{"formula": "NbMoO5", "sg": "No. 38", "case": "biaxial ε∥ = +1.2%, (001) plane", "xc": "PBEsol", "magnetic moment [μB/atom]": 0.1}
{"formula": "RuCoNi2Al4", "sg": "No. 166", "case": "biaxial ε∥ = -1.6%, (0001) plane", "xc": "PBE", "magnetic moment [μB/atom]": 0.1}
{"formula": "Fe3RhN", "sg": "No. 221", "experiment": "net moment = 1.66 μB/atom (from the saturation magnetisation)", "xc": "HSE03", "magnetic moment [μB/atom]": 2.0}
{"formula": "CuFePt2F12", "sg": "P-1", "xc": "PBE", "magnetic moment [μB/atom]": 0.3}
{"formula": "AgIr3Ni2", "sg": "No. 156", "xc": "PBE", "magnetic moment [μB/atom]": 0.3}
{"formula": "LaNi2", "sg": "Fd-3m", "case": "on the lattice of ZrNi2", "xc": "r²SCAN+rVV10", "magnetic moment [μB/atom]": 0.0}
{"formula": "ScMn6Ge6", "sg": "No. 191", "case": "under uniaxial strain of +3% in the [1-100] direction", "xc": "PBE", "magnetic moment [μB/atom]": 0.9}
{"formula": "Cu4O3", "sg": "No. 141", "case": "-4.5% equibiaxial strain in (001), other strain components zero", "xc": "PBE", "magnetic moment [μB/atom]": 0.1}
{"formula": "FeGe2", "sg": "No. 69", "xc": "PBE", "magnetic moment [μB/atom]": 0.0}
{"formula": "Hf2VNbO8", "sg": "Pmm2", "xc": "r2SCAN", "magnetic moment [μB/atom]": 0.2}
{"formula": "CrZrCN", "sg": "No. 123", "xc": "WC", "remark": "not the ground state", "magnetic moment [μB/atom]": 0.6}
{"formula": "V2InO4", "sg": "I41/amd", "xc": "PBE+U", "magnetic moment [μB/atom]": 0.0}
{"formula": "MnFeAs2O6", "sg": "No. 8", "xc": "PBE", "magnetic moment [μB/atom]": 0.8}
{"formula": "K2CoFeF7", "sg": "No. 74", "xc": "PBE+U", "magnetic moment [μB/atom]": 0.2}
{"formula": "CuWO4", "sg": "No. 2", "xc": "MS2", "magnetic moment [μB/atom]": 0.2}
{"formula": "PrN", "sg": "No. 225", "xc": "PBEsol", "magnetic moment [μB/atom]": 0.9}
{"formula": "Eu2Pd2Sn", "sg": "P4/mbm", "xc": "PBE+U", "magnetic moment [μB/atom]": 2.8}
{"formula": "Zr4Ni3As8", "sg": "P-4m2", "xc": "PBE", "magnetic moment [μB/atom]": 0.0}
{"formula": "yavapaiite-type BaMoP2O8", "case": "under uniaxial strain of +2% in the [001] direction", "xc": "revTPSS", "magnetic moment [μB/atom]": 0.2}
{"formula": "Ba4CaV5O15", "sg": "No. 83", "xc": "PBE+U", "magnetic moment [μB/atom]": 0.2}
{"formula": "GdOBr", "sg": "No. 129", "case": "biaxial ε∥ = -1%, (001) plane", "xc": "HSE06", "magnetic moment [μB/atom]": 2.3}
{"formula": "L12 Ni3Pt", "experiment": "saturation moment per atom = 0.38 μB (Cu3Au type (L1_2), ordered, annealed, ordered; extrapolated to 0 K)", "xc": "WC", "magnetic moment [μB/atom]": 0.6}
{"formula": "RuNi6Al", "sg": "No. 123", "xc": "PBE", "magnetic moment [μB/atom]": 0.5}
{"formula": "MnBi2Te4", "sg": "No. 166", "xc": "LDA (VWN)+U", "magnetic moment [μB/atom]": 0.7}
{"formula": "Co3Cu", "sg": "P-3m1", "case": "-0.75% biaxial strain in the (11-20) plane", "xc": "PBEsol", "magnetic moment [μB/atom]": 1.2}
{"formula": "CdNiCl4", "sg": "No. 12", "xc": "LDA (VWN)+U", "magnetic moment [μB/atom]": 0.3}
{"formula": "Ti2CoCu", "sg": "No. 123", "case": "+1% equibiaxial strain in (100), other strain components zero", "xc": "LDA", "remark": "doubtful", "magnetic moment [μB/atom]": 0.0}
{"formula": "MnRuAs", "sg": "No. 189", "case": "biaxial ε∥ = -1.5%, (0001) plane", "experiment": "unstrained MnRuAs (Fe2P type, P-62m): saturation moment per atom = 1.3 μB", "xc": "LAK", "magnetic moment [μB/atom]": 1.4}
{"formula": "MnCoP", "sg": "Pnma", "experiment": "saturation moment per atom = 1 μB (approximate)", "xc": "LDA", "magnetic moment [μB/atom]": 1.0}
{"formula": "VOS", "sg": "Cmmm", "xc": "PBE", "magnetic moment [μB/atom]": 0.3}
{"formula": "Na4CuPdF8", "sg": "No. 2", "case": "+1.6% equibiaxial strain in (100), other strain components zero", "xc": "r2SCAN", "magnetic moment [μB/atom]": 0.1}
{"formula": "FeCoNi2", "sg": "No. 25", "case": "+2.4% equibiaxial strain in (010), other strain components zero", "xc": "PBEsol", "magnetic moment [μB/atom]": 1.4}